Simulation summary

Compound & Space group & System & Theory & Remark & Result & experimental value \\
\hline
TlCa$_4$O$_5$ & I4/m & - & r2SCAN+rVV10 & - & ΔR between polarizations at 633 nm 11 points & - \\
KP$_5$ & Pnma & - & r2SCAN meta-GGA & - & total magnetic moment per atom 0.00 Bohr magnetons per atom & - \\
vanadium(III) oxyfluoride & Pmn2$_1$ & - & r2SCAN+U & - & cell volume per atom 11.0 A^3/atom & - \\
FePd$_2$ & I4$_1$/amd & - & r2SCAN meta-GGA & - & cell volume per atom 14.2 A^3/atom & - \\
Gd2Ru3Al & P63/mmc & (10-10) surface & r2SCAN meta-GGA & - & work function Φ 3.20 eV & - \\
LiY$_2$TlO & P4/mmm & - & r2SCAN meta-GGA & - & compression modulus 81 GPa & - \\
Fe$_2$CrAl & F$\bar{4}$3m & double counting: fixed, bands: r2scan, kelvin: 600, wavelength: 5000 & r2SCAN+DMFT at 600 K with a fixed double counting, paramagnetic, from the conductivity under 0.5 eV & - & effective plasma frequency ω$_p$ from the DMFT optical spectral weight below 0.5 eV 3.44 eV & - \\
BiCd$_4$O(BO$_3$)$_3$ & Cm & (010) slab & r2SCAN meta-GGA & - & γ$_{surf}$ 1.60 J/m^2 & - \\
LiSc$_3$Ru$_2$ & P$\bar{3}$m1 & spin-orbit: if heavy & isotropic Eliashberg theory in r2SCAN & - & isotropic Migdal–Eliashberg critical temperature 0.0 K & - \\
wurtzite zinc selenide & - & - & an optimally tuned hybrid (PBE-based) & - & optimally tuned α$_{SR}$ 33.3 %; Wannier spread Ω of the orbital used for tuning 3.02 Å² & - \\
YFe2Si2 & I4/mmm & - & r2SCAN+rVV10 & - & E$_p$,mid/E$_p$,max of the three principal plasma energies 0.73; solar-weighted absorptance of a planar surface 48 %; visible light transmission (VLT) at 10 nm film thickness 32 %; −Re(ε)/Im(ε) at a wavelength of 633 nm 0.00; reflectivity at 633 nm 47 %; ΔR between polarizations at 633 nm 7 points & - \\
ZnAlPS & R3m & - & HSE06 hybrid DFT & - & HSE06 frequency of the strongest IR mode 456 cm^-1; IR intensity of the strongest mode (HSE06) 733 km/mol per formula unit; HSE06 total integrated infrared absorption intensity per unit volume 20.48 km/mol per Å³; strongest IR line intensity normalized to the sum of all IR intensities, calculated with HSE06 44 %; highest Γ-point phonon frequency without LO–TO splitting (HSE06) 456 cm^-1 & - \\
Mg2ZnS3 & Cc & - & HSE06 with spin-orbit coupling, on the junction's k-mesh & - & calculated band gap of the junction material with spin-orbit coupling 4.07 eV & - \\
Zr$_4$RuPd & P4/mmm & - & r2SCAN meta-GGA & - & compression modulus 136 GPa & - \\
SrNiSi & P-6m2 & - & r2SCAN, with independent particles & - & extinction coefficient k of the film at 365 nm 1.48; n$_{film}$(365 nm) 1.43 & - \\
BaPd$_3$Sb & Imma & - & Eliashberg theory (on r2SCAN's linear response, with PBEsol's spin-orbit correction) & - & linear specific heat coefficient γ$_{el}$ (r2SCAN, incl. any SOC correction) 4.20 mJ/(mol K²); T$_c$ (anisotropic Eliashberg, r2SCAN, any SOC correction included) 0.0 K; electron-phonon coupling constant 0.22; isotropic Migdal–Eliashberg critical temperature 0.0 K; λ⟨ω²⟩ (r2SCAN, with any SOC correction) 30 meV²; r2SCAN logarithmically averaged phonon energy ħω_log, with the spin-orbit coupling correction if any 9.5 meV & - \\
ordered InSb$_{0.125}$As$_{0.875}$ & F$\bar{4}$3m & - & r2SCAN+rVV10 & - & total magnetic moment per atom 0.00 Bohr magnetons per atom & - \\
K3NbO4 & I-42m & - & HSE06 hybrid DFT & - & E$_{form}$ -2.23 eV per atom & - \\
AgZn$_2$InTe$_4$ & I$\bar{4}$2m & - & HSE06+D3 & - & calculated E$_g$ 1.66 eV & - \\
LiV$_4$O$_{10}$ & Pm & - & r2SCAN+U & - & modulus of elasticity in shear 31 GPa; modulus of elasticity 79 GPa & - \\
Ag2HfTe3 & C2/m & - & r2SCAN+rVV10 & - & total magnetic moment per atom 0.00 Bohr magnetons per atom & - \\
TlCu$_2$TaS$_4$ & Ama2 & - & an optimally tuned hybrid (PBE-based, with a spin-orbit correction) & - & calculated E$_g$,dir − E$_g$,fund (OT hybrid functional) 0.02 eV & - \\
MgHgTeSe & R3m & - & HSE06 hybrid DFT & - & calculated E$_g$ 1.04 eV & - \\
Zr$_3$SnO$_8$ & P2 & (101) slab & r2SCAN meta-GGA & - & γ$_{surf}$ 2.02 J/m^2 & - \\
ordered Mg$_{0.5}$Cd$_{0.5}$O & R$\bar{3}$m & - & strained cells' stresses (r2SCAN) & - & longitudinal modulus C$_L$ as entered in AMSET 257 GPa & - \\
Al$_{11}$O$_{15}$N & P1 & (101) slab & r2SCAN meta-GGA & - & γ$_{surf}$ 1.99 J/m^2 & - \\
CaTiPd6 & P4/mmm & - & r2SCAN meta-GGA & - & cell volume per atom 15.9 A^3/atom & - \\
Y3Cu3Sb4 & I-43d & - & Boltzmann equation in the hybrid HSE06 & - & HSE06 BTE fraction of phonon thermal conductivity arising from intermode tunneling at room temperature 9.35 %; ratio of maximum to minimum directional lattice thermal conductivity at room temperature from the Boltzmann transport equation with HSE06 1.00; lattice thermal conductivity along the least conductive direction at room temperature (BTE, HSE06) 2.54 W/m·K; mean relative phonon linewidth at room temperature (BTE, HSE06) 1.02 %; Tr(κ$_{ph}$)/3 at room temperature at the HSE06 level 2.54 W/m·K & thermal conductivity 3.8 W/(m K) (300 K, less the electrons' part) \\
Li2SrGeTe4 & I-42m & gap: HSE06, wavelength: 589, thickness: 500 & r2SCAN with independent particles and HSE06's gap, where absorption reaches 1 per μm & 1.25 eV above the gap & photon energy at which the absorption coefficient reaches 1 μm⁻¹ 2.05 eV & - \\
Mn$_7$Fe & Im$\bar{3}$m & - & r2SCAN meta-GGA & - & mass per unit volume 6.67 g/cm^3; signed distance to the hull of all other phases (positive above) 53 meV/atom; cohesive energy (E$_{coh}$) 3.36 eV per atom; DOS at E$_F$ 0.94 per eV per atom & - \\
HfTaN$_2$ & Pbcm & - & r2SCAN meta-GGA & - & E$_{form}$ -1.54 eV per atom & - \\
Hf$_2$(CN$_2$)N$_2$ & P$\bar{3}$m1 & - & Boltzmann equation in the hybrid HSE06 & - & HSE06 BTE fraction of phonon thermal conductivity arising from intermode tunneling at room temperature 8.82 %; ratio of maximum to minimum directional lattice thermal conductivity at room temperature from the Boltzmann transport equation with HSE06 1.01; lattice thermal conductivity along the least conductive direction at room temperature (BTE, HSE06) 3.27 W/m·K; mean relative phonon linewidth at room temperature (BTE, HSE06) 4.34 %; average lattice thermal conductivity at room temperature from the Boltzmann transport equation (HSE06) 3.29 W/m·K; HSE06 mean lattice thermal conductivity κ$_{lat}$ at room temperature including boundary scattering in 20 nm grains 2.13 W/m·K & - \\